DFT results

compound; space group; system; lab value; method; remark; result
PbSi3C2Ge2; P3m1; -; -; LDA; -; N(E) within ~0.2 eV of EF 0.192 states/eV per atom
Cu3NbS2O2; Cmm2; -; -; rSCAN; -; average electron effective mass 0.46 m0
Al₃InP₄; P4̄3m; +0.5% (001) biaxial strain; -; PBE+D3; without LO-TO splitting; top zone-centre optical mode 423 cm^-1
Sc₂Al₂C₂Si; R3m; -; -; SevenNet-0 (machine-learned potential); -; "G_VRH 17.01 GPa; VRH-averaged elastic modulus E 48.52 GPa; C11 122.6 GPa; C12 112.0 GPa; C13 76.79 GPa; C33 226.8 GPa"
GeSi₄C₄Sn; P3m1; pressure: 4 GPa; -; LDA; -; N(E) within ~0.2 eV of EF 0.195 states/eV per atom
AuInMn₃O₈; Cm; -; -; GGA-PBEsol; -; volume 11 A^3/atom
InGa₃Al₂N₆; Cm; +1.12% [100]/[010] shear strain; -; GGA-PBE; -; "energy relative to the unstrained structure 0.446 meV atom⁻¹; shear component of the stress tensor 1.068 GPa"
TiNb₃C₂N₂; P3m1; +1% (0001) biaxial strain; -; GGA-PBE; -; volume 11 A^3/atom
B₂NP; P6̄m2; -; -; GFN1-xTB (tight binding); doubtful: it relaxed to a cell whose proportions differ from the given one's by over 8%; "C44 4.16 GPa; νH 0.420"
Mg₃Ru₂; P4₁32; -; volume = 16.63 Å³/atom (diffraction); SevenNet-l3i5 (machine-learned potential); -; volume 17 A^3/atom
BaPbSn2O6; Amm2; +1.6% biaxial strain in the (001) plane; -; rev-vdW-DF2; -; calculated band gap 0.6 eV
CrTiCN; Cm; +3.6% [001]/[010] shear strain; -; r²SCAN; -; calculated band gap 0.0 eV
iron palladium (FePd); P6₃/mmc; -; Fe0.5Pd0.5 (alloy, Fm-3m): saturation moment per atom = 1.604 μB; GGA-PBEsol; -; magnetization M 1.6 μB/atom
nickel phosphorus trisulfide (NiPS₃); C2/m; -; ordered moment = 1.05 μB (monoclinic layered honeycomb, for Ni, quoted from earlier experiment); rev-vdW-DF2; -; largest local magnetic moment (spin contribution) 1.036 μB
TiO2; Fd-3m; +1.5% biaxial strain in the (001) plane; unstrained TiO2 (P42/mnm): volume = 10.38 Å³/atom (diffraction); PET-OMAD-S (machine-learned potential); -; volume 24 A^3/atom
TaW₄N₅; P6̄m2; -; -; PET-OMat-S (machine-learned potential); -; C44 91.28 GPa